DFT results

According to PBEsol, Fr2Se3 [Cmc21] (remark: doubtful) has a direction-averaged optical dielectric constant of 6.170 and a long-wavelength index of refraction (isotropic average) of 2.484.
According to r²SCAN+D3(BJ), ilmenite-type MgSnO3 [R-3] has a direction-averaged optical dielectric constant of 3.565, a long-wavelength index of refraction (isotropic average) of 1.888 and a linear birefringence (e-ray index minus o-ray index) of -0.089.
As measured, GeO2 (P42/mnm) has an electronic permittivity of 4.4 (along c). As measured, GeO2 (amorphous) has a refractive index of 1.607 (at 589 nm). At the PBEsol level, GeO2 [C2] shows a direction-averaged optical dielectric constant of 2.805 and a long-wavelength index of refraction (isotropic average) of 1.675.
According to PBEsol, ordered AgHgPSe3.5S0.5 [P1, triclinic] (remark: doubtful) has a direction-averaged optical dielectric constant of 10.51 and a long-wavelength index of refraction (isotropic average) of 3.241.
According to GAM, ordered Cd0.375Zn0.625S0.625Se0.375 [P3m1, trigonal] has a direction-averaged optical dielectric constant of 5.819 and a long-wavelength index of refraction (isotropic average) of 2.412.
At the r2SCAN level, NaZn2AlSe3S [Cm, monoclinic] shows a direction-averaged optical dielectric constant of 5.175 and a long-wavelength index of refraction (isotropic average) of 2.275.
At the PBEsol+U level, Li2CdTiO4 [I-4, tetragonal] shows a direction-averaged optical dielectric constant of 3.746, a long-wavelength index of refraction (isotropic average) of 1.935 and a linear birefringence (e-ray index minus o-ray index) of 0.071.
According to r²SCAN+D3(BJ), ordered Sr0.5Ca0.5TiO3 [Imm2, orthorhombic] has a direction-averaged optical dielectric constant of 5.577 and a long-wavelength index of refraction (isotropic average) of 2.361.
At the r2SCAN level, Fr2TlInCl6 [Fm-3m, cubic] shows a direction-averaged optical dielectric constant of 3.153, a long-wavelength index of refraction (isotropic average) of 1.776 and a linear birefringence (e-ray index minus o-ray index) of 0.000.
According to PBEsol, KTlSeS [Ima2, orthorhombic] (+1.5% [010] uniaxial strain) (remark: doubtful) has a direction-averaged optical dielectric constant of 6.891 and a long-wavelength index of refraction (isotropic average) of 2.625.
At the r²SCAN+D3(BJ) level, Ba2Sr3CaO6 [C2/m, monoclinic] shows a direction-averaged optical dielectric constant of 3.704 and a long-wavelength index of refraction (isotropic average) of 1.925.
According to r2SCAN, MgZnBe2Se4 [I-4] has a direction-averaged optical dielectric constant of 5.458, a long-wavelength index of refraction (isotropic average) of 2.336 and a linear birefringence (e-ray index minus o-ray index) of -0.031.
At the PBEsol level, RbScTe2 [R-3m, rhombohedral] (remark: doubtful) shows a direction-averaged optical dielectric constant of 8.458 and a long-wavelength index of refraction (isotropic average) of 2.908.
In the lab, InP (F-43m) shows a refractive index of 3.45 (at the band-gap energy). In the lab, InP (cubic, F-43m) shows an electronic permittivity of 9.5. According to r2SCAN, InP [P42/mnm] (remark: doubtful) has a direction-averaged optical dielectric constant of 8.968 and a long-wavelength index of refraction (isotropic average) of 2.995.
At the PBEsol level, RbKMg2As2 [P4mm] (remark: doubtful) shows a direction-averaged optical dielectric constant of 6.989 and a long-wavelength index of refraction (isotropic average) of 2.644.
According to r2SCAN, LiAgIn2Se3Te [P1, triclinic] (remark: doubtful) has a direction-averaged optical dielectric constant of 6.792 and a long-wavelength index of refraction (isotropic average) of 2.606.
At the PBEsol level, Sr3As2 [P-3m1] (on the lattice of Ca3As2) (remark: doubtful) shows a direction-averaged optical dielectric constant of 9.192 and a long-wavelength index of refraction (isotropic average) of 3.032.
According to PBEsol, ordered AlP0.25As0.25Sb0.5 [P-4m2, tetragonal] (remark: doubtful) has a direction-averaged optical dielectric constant of 10.74 and a long-wavelength index of refraction (isotropic average) of 3.277.
At the AK13 level, ZnGeO3 [Amm2, orthorhombic] (uniaxial strain ∥ [010]: +2.4%, transverse dimensions constant) shows a direction-averaged optical dielectric constant of 2.897 and a long-wavelength index of refraction (isotropic average) of 1.702.
At the r²SCAN+D3(BJ)-ATM level, Ag3InGa2S6 [C2/m, monoclinic] shows a direction-averaged optical dielectric constant of 7.004 and a long-wavelength index of refraction (isotropic average) of 2.646.
According to EV93, Sc2In2AlN5 [R3m] (on the lattice of Sc2Ga2AlN5) has a direction-averaged optical dielectric constant of 7.663, a long-wavelength index of refraction (isotropic average) of 2.768 and a linear birefringence (e-ray index minus o-ray index) of -0.074.
At the EV93 level, Sr2AuN [R-3m] (remark: doubtful) shows a direction-averaged optical dielectric constant of 9.312 and a long-wavelength index of refraction (isotropic average) of 3.051.
At the PBEsol level, Ca2MgBiAs [Cmc21] (remark: doubtful) shows a direction-averaged optical dielectric constant of 11.83 and a long-wavelength index of refraction (isotropic average) of 3.439.
According to r²SCAN+D3(BJ), Cs2CdZrO4 [I-4, tetragonal] has a direction-averaged optical dielectric constant of 3.314, a long-wavelength index of refraction (isotropic average) of 1.821 and a linear birefringence (e-ray index minus o-ray index) of -0.048.